{"compound": "K5Ni2F12", "space_group": "R3m, rhombohedral", "method": "r²SCAN+U", "maximum on-site magnetic moment [μ_B]": 2.22, "saturation magnetization [T]": 0.11}
{"compound": "CrCoB2", "space_group": "Pmc21, orthorhombic", "method": "GGA-PBE", "maximum on-site magnetic moment [μ_B]": 0.54, "saturation magnetization [T]": 0.00, "absolute value of the spin polarization at EF [%]": 0.0, "magnetic energy difference ΔE = E_other − EFM (lowest-energy other order) [meV per magnetic atom]": -5.3}
{"compound": "ZnCoMn2O4", "space_group": "P-42m, tetragonal", "method": "r²SCAN+U", "maximum on-site magnetic moment [μ_B]": 3.97, "saturation magnetization [T]": 0.00, "magnetic energy difference ΔE = E_other − EFM (lowest-energy other order) [meV per magnetic atom]": -125}
{"compound": "BaLaCuO4", "space_group": "I4mm, tetragonal", "method": "r²SCAN", "maximum on-site magnetic moment [μ_B]": 0.74, "saturation magnetization [T]": 0.00, "magnetic energy difference ΔE = E_other − EFM (lowest-energy other order) [meV per magnetic atom]": -142}
{"compound": "CrFe2B2", "space_group": "P4/mbm, tetragonal", "method": "GGA-PBE", "maximum on-site magnetic moment [μ_B]": 1.47, "saturation magnetization [T]": 1.02, "absolute value of the spin polarization at EF [%]": 7, "magnetic energy difference ΔE = E_other − EFM (lowest-energy other order) [meV per magnetic atom]": 3}
{"compound": "Ni2GeO4", "space_group": "Fd-3m, cubic", "expt.": "ordered moment 2.2 μB (spinel, for Ni, neutron diffraction)", "method": "r²SCAN+U", "maximum on-site magnetic moment [μ_B]": 1.70, "saturation magnetization [T]": 0.00, "magnetic energy difference ΔE = E_other − EFM (lowest-energy other order) [meV per magnetic atom]": -3}
{"compound": "GdNiB4", "space_group": "Cmmm, orthorhombic", "method": "r²SCAN", "maximum on-site magnetic moment [μ_B]": 6.94, "saturation magnetization [T]": 1.40, "absolute value of the spin polarization at EF [%]": 13, "magnetic energy difference ΔE = E_other − EFM (lowest-energy other order) [meV per magnetic atom]": 1}
{"compound": "SrAcMnFeO6", "space_group": "P4/nmm, tetragonal", "method": "r²SCAN+U", "maximum on-site magnetic moment [μ_B]": 3.86, "saturation magnetization [T]": 0.78, "magnetic energy difference ΔE = E_other − EFM (lowest-energy other order) [meV per magnetic atom]": 3}
{"compound": "Ir2VGa", "space_group": "Fm-3m, cubic", "method": "r²SCAN", "maximum on-site magnetic moment [μ_B]": 1.70, "saturation magnetization [T]": 0.00, "absolute value of the spin polarization at EF [%]": 0.0, "magnetic energy difference ΔE = E_other − EFM (lowest-energy other order) [meV per magnetic atom]": -20}
{"compound": "Sr2TiVO6", "space_group": "P4/mmm", "method": "r²SCAN", "maximum on-site magnetic moment [μ_B]": 0.76, "saturation magnetization [T]": 0.10, "absolute value of the spin polarization at EF [%]": 100, "magnetic energy difference ΔE = E_other − EFM (lowest-energy other order) [meV per magnetic atom]": 7}
{"compound": "TcTe2Cl12", "space_group": "R-3m, rhombohedral", "method": "r²SCAN+rVV10", "maximum on-site magnetic moment [μ_B]": 2.01, "saturation magnetization [T]": 0.00, "magnetic energy difference ΔE = E_other − EFM (lowest-energy other order) [meV per magnetic atom]": -2}
{"compound": "AuVF7", "space_group": "Pm", "method": "r²SCAN+U", "maximum on-site magnetic moment [μ_B]": 0.29, "saturation magnetization [T]": 0.00, "magnetic energy difference ΔE = E_other − EFM (lowest-energy other order) [meV per magnetic atom]": -14.6}
{"compound": "MnCrF7", "space_group": "Imma, orthorhombic", "method": "r²SCAN+U", "maximum on-site magnetic moment [μ_B]": 2.40, "saturation magnetization [T]": 0.00, "magnetic energy difference ΔE = E_other − EFM (lowest-energy other order) [meV per magnetic atom]": -3.4}
{"compound": "UCo2B2", "space_group": "I4/mmm", "method": "r²SCAN", "maximum on-site magnetic moment [μ_B]": 1.74, "saturation magnetization [T]": 0.00, "absolute value of the spin polarization at EF [%]": 0.0, "magnetic energy difference ΔE = E_other − EFM (lowest-energy other order) [meV per magnetic atom]": -78}
{"compound": "Co2(AsO4)(OH)", "space_group": "Pnnm", "method": "r²SCAN+U", "maximum on-site magnetic moment [μ_B]": 2.62, "saturation magnetization [T]": 0.00, "magnetic energy difference ΔE = E_other − EFM (lowest-energy other order) [meV per magnetic atom]": -12}
{"compound": "HfZrFe4", "space_group": "F-43m", "method": "r²SCAN", "maximum on-site magnetic moment [μ_B]": 2.49, "saturation magnetization [T]": 0.96, "absolute value of the spin polarization at EF [%]": 6, "magnetic energy difference ΔE = E_other − EFM (lowest-energy other order) [meV per magnetic atom]": 161.9}
{"compound": "Ba2Cu3O5", "space_group": "P-62m", "method": "r²SCAN", "maximum on-site magnetic moment [μ_B]": 0.57, "saturation magnetization [T]": 0.00, "magnetic energy difference ΔE = E_other − EFM (lowest-energy other order) [meV per magnetic atom]": -5}
{"compound": "CaMn2O4", "space_group": "Fdd2, orthorhombic", "expt.": "CaMn2O4 (orthorhombic, Pbcm): ordered moment 3.6 μB (for Mn, 4.2 K)", "method": "r²SCAN", "maximum on-site magnetic moment [μ_B]": 3.15, "saturation magnetization [T]": 0.00, "magnetic energy difference ΔE = E_other − EFM (lowest-energy other order) [meV per magnetic atom]": -85}
{"compound": "MnHfTaO6", "space_group": "P42nm, tetragonal", "method": "GGA-PBE", "maximum on-site magnetic moment [μ_B]": 3.22, "saturation magnetization [T]": 0.00, "magnetic energy difference ΔE = E_other − EFM (lowest-energy other order) [meV per magnetic atom]": -3}
{"compound": "Rb3Mn2F9", "space_group": "C2, monoclinic", "method": "r²SCAN+U+rVV10", "remark": "the magnetic order is undecided", "maximum on-site magnetic moment [μ_B]": 3.23, "saturation magnetization [T]": 0.44, "magnetic energy difference ΔE = E_other − EFM (lowest-energy other order) [meV per magnetic atom]": 0.0}
{"compound": "Ca4MnO5", "space_group": "P4/nmm", "method": "r²SCAN+U", "maximum on-site magnetic moment [μ_B]": 4.13, "saturation magnetization [T]": 0.00, "magnetic energy difference ΔE = E_other − EFM (lowest-energy other order) [meV per magnetic atom]": -36}
{"compound": "V3O5(OH)", "space_group": "Cm", "method": "r²SCAN", "maximum on-site magnetic moment [μ_B]": 1.30, "saturation magnetization [T]": 0.49, "magnetic energy difference ΔE = E_other − EFM (lowest-energy other order) [meV per magnetic atom]": 6}
{"compound": "Fr2RbMnO4", "space_group": "P21/m, monoclinic", "method": "r²SCAN+U", "maximum on-site magnetic moment [μ_B]": 1.54, "saturation magnetization [T]": 0.00, "magnetic energy difference ΔE = E_other − EFM (lowest-energy other order) [meV per magnetic atom]": -1}
{"compound": "high-temperature V3O5", "expt.": "V3O5 (P2/c): ordered moment 1.05 μB (for V, 1.5 K, neutron powder diffraction)", "method": "r²SCAN", "maximum on-site magnetic moment [μ_B]": 1.42, "saturation magnetization [T]": 0.72, "absolute value of the spin polarization at EF [%]": 100, "magnetic energy difference ΔE = E_other − EFM (lowest-energy other order) [meV per magnetic atom]": 43}
{"compound": "Na2MnO2", "space_group": "Cccm, orthorhombic", "method": "r²SCAN", "maximum on-site magnetic moment [μ_B]": 3.74, "saturation magnetization [T]": 0.00, "magnetic energy difference ΔE = E_other − EFM (lowest-energy other order) [meV per magnetic atom]": -190}
{"compound": "ZnNi3O4", "space_group": "R-3m, rhombohedral", "method": "r²SCAN", "maximum on-site magnetic moment [μ_B]": 1.60, "saturation magnetization [T]": 0.00, "magnetic energy difference ΔE = E_other − EFM (lowest-energy other order) [meV per magnetic atom]": -116}
{"compound": "Cr3O5", "space_group": "C2/c, monoclinic", "method": "r²SCAN", "maximum on-site magnetic moment [μ_B]": 2.22, "saturation magnetization [T]": 1.19, "absolute value of the spin polarization at EF [%]": 100, "magnetic energy difference ΔE = E_other − EFM (lowest-energy other order) [meV per magnetic atom]": 51.1}
{"compound": "CoPd4P", "space_group": "Cmcm, orthorhombic", "method": "r²SCAN", "maximum on-site magnetic moment [μ_B]": 2.21, "saturation magnetization [T]": 0.31, "absolute value of the spin polarization at EF [%]": 2, "magnetic energy difference ΔE = E_other − EFM (lowest-energy other order) [meV per magnetic atom]": 18.5}
{"compound": "Ba2Cu3O4Br2", "space_group": "P4/mmm", "method": "r²SCAN+rVV10", "maximum on-site magnetic moment [μ_B]": 0.63, "absolute value of the spin polarization at EF [%]": 51}
{"compound": "MnRhAs", "space_group": "F-43m", "expt.": "MnRhAs (P-62m): ordered moment 3.55 μB (for Mn, roughly, at 6 K, by neutron diffraction)", "method": "GGA-PBE", "maximum on-site magnetic moment [μ_B]": 3.23, "saturation magnetization [T]": 0.72, "absolute value of the spin polarization at EF [%]": 65, "magnetic energy difference ΔE = E_other − EFM (lowest-energy other order) [meV per magnetic atom]": 87}
{"compound": "Mn4Al5Cr3O16", "space_group": "P2, monoclinic", "method": "r²SCAN+U", "maximum on-site magnetic moment [μ_B]": 4.02, "saturation magnetization [T]": 0.04, "magnetic energy difference ΔE = E_other − EFM (lowest-energy other order) [meV per magnetic atom]": -24.8}
{"compound": "RaOs2O6", "space_group": "P4/m", "method": "r²SCAN", "remark": "the magnetic order is undecided", "maximum on-site magnetic moment [μ_B]": 0.45, "saturation magnetization [T]": 0.00, "absolute value of the spin polarization at EF [%]": 0.0}